| crystal | symmetry | case | measured | functional | remark | static dielectric constant ε$_0$ |
|---|---|---|---|---|---|---|
| chalcopyrite GaAgS$_2$ | I-42d, tetragonal | - | static permittivity 8.37 (chalcopyrite) | DFT (PBE) | doubtful | 10.5 |
| SnSiO4 | Cmmm | +6.75% shear strain between [001] and [010] | - | DFT (r2SCAN) | - | 13.3 |
| BiOF | R-3m, rhombohedral | biaxially strained by -3.6% in the (0001) plane | - | DFT (PBEsol) | - | 26.0 |
| BAl2PAs2 | Imm2 | - | - | DFT (PBE) | doubtful | 11.9 |
| Al$_7$InN$_8$ | Pm, monoclinic | - | - | DFT (PBE) | - | 9.3 |
| InScN2 | Cm | - | - | DFT (PBEsol) | - | 12.9 |
| Ti$_2$BiNaO$_6$ | P4mm, tetragonal | (001) biaxial strain, ε$_∥$ = +1.5%, ε$_⊥$ = 0 | unstrained Bi0.5Na0.5TiO3 (alloy, R3c): static permittivity 302.6 (ceramic, at 1 kHz) | DFT-LDA | - | 103.0 |
| ZnSn$_3$O$_4$ | Pmm2, orthorhombic | biaxially strained by -0.75% in the (001) plane | - | PBE+D3(BJ) | - | 16.2 |
| AlInPAs | Pmm2, orthorhombic | external pressure of 1 GPa | - | DFT (PBE) | doubtful | 13.2 |
| AlBN$_2$ | Cm, monoclinic | - | - | DFT (PBE) | - | 10.8 |
| sphalerite (ZnS) | - | biaxially strained by -0.75% in the (110) plane | unstrained ZnS (F-43m): static permittivity 8.32 (experimental value quoted from earlier work) | DFT (PBEsol) | - | 8.9 |
| SiGe | P-6m2 | +1.6% biaxial strain in the (0001) plane, other dimensions held | - | DFT (r2SCAN) | doubtful | 13.1 |
| ScInO$_3$ | P6$_3$/mmc, hexagonal | - | - | DFT (PBE) | - | 16.8 |
| AgLiCl$_2$ | R-3m, rhombohedral | - | - | DFT (PBEsol) | - | 6.1 |
| beta-Na$_3$SbS$_4$ | - | strained +4.5% in shear between [001] and [110] | - | DFT (PBEsol) | - | 13.4 |
| AlInCdO$_4$ | R3m, rhombohedral | biaxially strained by -0.75% in the (0001) plane | - | DFT (PBEsol) | doubtful | 10.4 |
| Se | P3$_1$21, trigonal | (0001) biaxial strain, ε$_∥$ = +3%, ε$_⊥$ = 0 | unstrained Se (hexagonal (grey, metallic), P3121): static permittivity 8.5 (at 3.3 cm wavelength) | PBE+D3(BJ) | doubtful | 19.5 |
| Sc$_2$F$_3$Br$_3$ | R3, rhombohedral | - | - | PBE+D3(BJ) | - | 6.7 |
| orthorhombic VInO$_4$ | - | - | - | DFT (PBEsol) | - | 9.2 |
| TiO$_2$ | Fd-3m, cubic | - | TiO2 (rutile, P42/mnm): static permittivity 100 (static) | DFT (PBEsol) | - | 7.1 |
| CaLiP | P-62m, hexagonal | biaxially strained by +2% in the (0001) plane | - | DFT (PBEsol) | doubtful | 16.9 |
| ZnMg$_3$O$_4$ | P4/mmm, tetragonal | -2.4% [001] uniaxial strain | - | DFT (PBE) | - | 13.9 |
| AgNa$_3$S$_2$ | Ibam, orthorhombic | (001) biaxial strain, ε$_∥$ = +1%, ε$_⊥$ = 0 | - | DFT (PBEsol) | - | 7.2 |
| LaRbS2 | R-3m | uniaxial [0001] strain of -1.6% | - | DFT (PBEsol) | - | 12.4 |